At the vdW-DF-cx level, AlAsO₄ (space group Cmmm) shows a calculated band gap of 1.41 eV.

At the TASK level, the (0001) facet of Li₃As (space group P6₃/mmc) (7.8 Å thick film) shows a calculated band gap of 2.43 eV.

At the sX-LDA level, HfNH (space group F4̄3m) shows a calculated band gap of 2.51 eV.

At the HSEsol level, ScBN₂ (space group P3m1) shows a calculated band gap of 3.07 eV.

According to HISS+SOC, the (100) facet of AuPtLaSi₂ (space group P4/nmm) (6.5 Å thick film) has a calculated band gap of 0.00 eV.

According to PBEsol+D3(BJ), SnTeS4 (space group P2/m) has a calculated band gap of 0.66 eV.

Experimentally, bulk Ca2BN2Cl (Pnma) has a band gap of 3.99 eV (powder, diffuse reflectance). According to HSE, the (001) facet of Ca₂BN₂Cl (space group Pnma) (9.0 Å thick film) has a calculated band gap of 0.82 eV.

At the HSE level, the (100) facet of ordered Ga₀.₆Al₀.₄As₀.₄Sb₀.₆ (space group I4̄m2) (8.4 Å thick film) (remark: doubtful: the cells may differ in a second way, such as a distortion that only some of them made, so their differences needn't come from the stated change) shows a calculated band gap of 1.29 eV.

At the N12 level, the (112̄0) facet of TlGeSbBr₆ (space group P312) (14.3 Å thick film) (remark: doubtful: the cells may differ in a second way, such as a distortion that only some of them made, so their differences needn't come from the stated change) shows a calculated band gap of 2.43 eV.

According to r²SCAN, the (110) surface of ScZr3Cu4 (space group P4/mmm) (9.1 Å film) has a calculated band gap of 0.00 eV.

According to optB88-vdW, the (100) surface of Rh3GeBi2 (space group Cmc21) (11.6 Å film) has a calculated band gap of 0.00 eV.

At the LDA level, an isolated sheet of ScLiI₄ (space group C2/m) (1-layer) shows a calculated band gap of 1.47 eV.

According to LDA, a sheet of NiTeS (space group P3m1) (1 layer) has a calculated band gap of 0.00 eV.

According to HSE, Bi₂SnAu₂ (space group P2₁/m) has a calculated band gap of 0.00 eV.

According to r²SCAN, the (001) facet of Pd₃Ta (space group Pmmn) (14.5 Å thick film) has a calculated band gap of 0.00 eV.

At the HSE level, the (100) facet of Au₄Pd₃Y (space group I4/mmm) (10.2 Å thick film) shows a calculated band gap of 0.00 eV.

According to HISS, the (11-20) surface of Y3ScC2Se2 (space group P3m1) (3.7 Å film) has a calculated band gap of 2.08 eV.

According to HSE, the (010) facet of MoV₃ (space group Cmcm) (8.4 Å thick film) has a calculated band gap of 0.00 eV.

According to AM05+SOC, La₄Po₃Te (space group Pm3̄m) has a calculated band gap of 0.00 eV.

At the BEEF-vdW level, the (100) facet of CoUP₂ (space group P4/nmm) (7.3 Å thick film) shows a calculated band gap of 0.00 eV.

At the HSE12 level, AuLiH₂ (space group R3̄m) shows a calculated band gap of 1.24 eV.

At the HSE12s level, the (100) facet of AlAgMg₂S₄ (space group I4̄2m) (5.7 Å thick film) shows a calculated band gap of 2.56 eV.

When TiSrN2 (P4/nmm) is measured, the band gap is 1.63 eV (polycrystal, optical absorption edge). According to r²SCAN+SOC, TiSrN₂ (space group P4/nmm) has a calculated band gap of 1.16 eV.

At the PBEsol+DMFT level, the (110) facet of Ga₅Co₄Rh (space group P4/mmm) (4.1 Å thick film) shows a calculated band gap of 0.00 eV.

At the LDA level, the (010) facet of Sn₅Ag (space group Cmmm) (7.3 Å thick film) shows a calculated band gap of 0.00 eV.

According to mBEEF, Ga₄Ag₃Sr (space group P4/mmm) has a calculated band gap of 0.00 eV.

At the HISS level, the (11-20) surface of MnFe2Co (space group P-6m2) (4.9 Å film) shows a calculated band gap of 0.00 eV.

At the r²SCAN level, Ni₂ZrMg (space group Fm3̄m) shows a calculated band gap of 0.00 eV.

At the SCAN+rVV10 level, Ag₂RuO₂F₄ (space group C2/m) shows a calculated band gap of 0.89 eV.

At the r²SCAN level, a (101)-oriented film of CaBaAsF (thickness: approx. 8 Å, indexing: ordered cell, substitution: Cd for outermost Ca) shows a calculated band gap of 1.54 eV.

According to HSE, the (100) facet of SnCdPbTe₃ (space group Imm2) (4.4 Å thick film) has a calculated band gap of 1.36 eV.

At the DD-RSH-CAM level, Be8Se7O (space group P3m1) shows a calculated band gap of 3.29 eV.